Calculated properties

monoclinic Ag2ScPd2 (space group C2/m, monoclinic) by DFT-PBEsol -> lowest zone-centre optic mode frequency (negative when imaginary) 108.7 1/cm, electron-phonon coupling parameter 0.217, electron mean free path λ (300 K) 11.25 nm
tetragonal Y2GaAlC (space group P4/mmm, tetragonal) by vdW-DF2 -> formation enthalpy -0.50 eV atom⁻¹
trigonal BaCa2Br6 (space group P-31m, trigonal), +2.4% uniaxial deformation along [0001] by PET-OMat-S (machine-learned potential) -> strain energy 0.816 meV per atom, uniaxial stress (+ tensile, − compressive) 0.292 GPa
trigonal LiGeP (space group P3m1, trigonal) by QSGW -> calculated VBM–CBM gap 1.15 eV
tetragonal silicon dioxide (SiO2) (space group I-42d, tetragonal), under uniaxial strain of +3% in the [110] direction, other dimensions fixed by DFT-PBEsol -> lowest zone-centre optic mode frequency (negative when imaginary) 110.6 1/cm, mean high-frequency relative permittivity 2.205, direction-averaged n(0) 1.485 [experiment: unstrained SiO2 (cristobalite): refractive index 1.487 (at 589 nm); unstrained SiO2 (phase not stated): electronic permittivity 2.3 (from n squared)]
CdGeO3 ilmenite (space group R-3) by r2SCAN+D3(BJ)-ATM -> atomic volume 11.3 A^3/atom [experiment: CdGeO3 (C2/c): volume 13.41 Å³/atom (diffraction)]
trigonal Ta2Sn2S7Se (space group P3m1, trigonal), -0.75% uniaxial deformation along [11-20] by HSE06+D3(BJ) -> atomic volume 20.1 A^3/atom
Ti4CuZn (space group P4/mmm) by DFT-r2SCAN -> density of states N(E) averaged over approximately EF ± 0.2 eV 0.736 states/eV per atom, free-carrier plasma energy averaged over all directions 3.037 eV, ab-plane unscreened plasma frequency 3.206 eV, ħω_p,c 2.667 eV, product of resistivity and electron mean free path, averaged over directions 15.94 10⁻¹⁶ Ω m², bulk resistivity × MFP, basal plane 14.26 10⁻¹⁶ Ω m²
orthorhombic NiAlGa (space group Amm2, orthorhombic), using the NiZnGa cell parameters by DFT-r2SCAN -> lowest zone-centre optic mode frequency (negative when imaginary) 90.33 1/cm
orthorhombic CdZn3S2Se2 (space group Amm2, orthorhombic) by DFT-PBEsol -> bulk modulus B0 66 GPa
orthorhombic Y2PdGe (space group Amm2, orthorhombic) by DFT-PBEsol -> formation enthalpy -0.93 eV atom⁻¹
rhombohedral TiVMo2O6 (space group R3, rhombohedral), biaxially strained by +1.2% in the (0001) plane by PET-OMat-S (machine-learned potential) -> atomic volume 11.9 A^3/atom
Ruddlesden–Popper Ba3Hf2S7 (space group I4/mmm, tetragonal) by optB88-vdW -> conduction-band effective mass 0.26 m₀
monoclinic NiRu3 (space group C2/m, monoclinic) by DFT-PBEsol -> lowest zone-centre optic mode frequency (negative when imaginary) 111.7 1/cm
rhombohedral NaRhTe2 (space group R-3m, rhombohedral) by DFT-HSE06 -> calculated VBM–CBM gap 0.69 eV
monoclinic Pb2PtS6 (space group C2/m, monoclinic) by revPBE0+SOC -> calculated VBM–CBM gap 0.76 eV
monoclinic ZrTaSi2 (space group P21/m, monoclinic) by r2SCAN+SOC -> formation enthalpy -0.69 eV atom⁻¹
rhombohedral Ba2Pt3 (space group R-3m, rhombohedral) by DFT-PBEsol -> density of states N(E) averaged over approximately EF ± 0.2 eV 0.375 states/eV per atom, G_VRH 27.05 GPa, polycrystalline Young's modulus (Hill) 71.62 GPa, c11 133.3 GPa, c12 77.18 GPa, c13 38.67 GPa
trigonal Ge2Si (space group P-3m1, trigonal), biaxially strained by -1.5% in the (0001) plane by r2SCANh -> calculated direct band gap 1.373 eV
monoclinic LaY3O8 (space group Cm, monoclinic) by MACE-MPA-0 (machine-learned potential) -> bulk modulus B0 113 GPa
tetragonal MgZn2S3 (space group I-4m2, tetragonal), sheared by +1.5% between the [001] and [110] axes by r2SCAN0 -> calculated direct band gap 4.625 eV
MgHgZn2Te4 (space group P3m1) by DFT-PBEsol (remark: without LO-TO splitting) -> highest Γ-point phonon frequency 273 1/cm
SrSn4Se2S3 (space group Imm2) by PET-OMAD-S (machine-learned potential) -> formation enthalpy -0.78 eV atom⁻¹
Al2SeS (space group P2/m) by HSE06+D3 -> atomic volume 23.8 A^3/atom